DFT results

| formula | space group | functional | remark | result | experiment |
|---|---|---|---|---|---|
| Pb7O4(BO3)Br3 | C2/c | vdW-DF-cx | - | unit-cell edge length a 16.075 Å; lattice parameter b 8.954 Å; length of lattice vector c 21.186 Å; interaxial angle β 96.93 ° | - |
| BiSeI | Pnma, no. 62 | DFT (PBE) | it relaxed far from the starting structure | unit-cell edge length a 8.806 Å; lattice parameter b 4.252 Å; length of lattice vector c 12.190 Å | a = 8.697, b = 4.221, c = 10.574 Å (293 K, diffraction, on the paper's own axes) |
| CdCeCsSe3 | Cmcm, no. 63 | PBE+D3 | - | unit-cell edge length a 4.377 Å; lattice parameter b 15.760 Å; length of lattice vector c 11.337 Å | a = 4.388, b = 15.758, c = 11.424 Å (153 K, diffraction, on the paper's own axes) |
| In4Se3 | Pnnm, no. 58 | PBE0 | - | unit-cell edge length a 12.462 Å; lattice parameter b 15.837 Å; length of lattice vector c 4.091 Å | a = 15.287, b = 12.306, c = 4.08 Å (powder X-ray diffraction, on the paper's own axes) |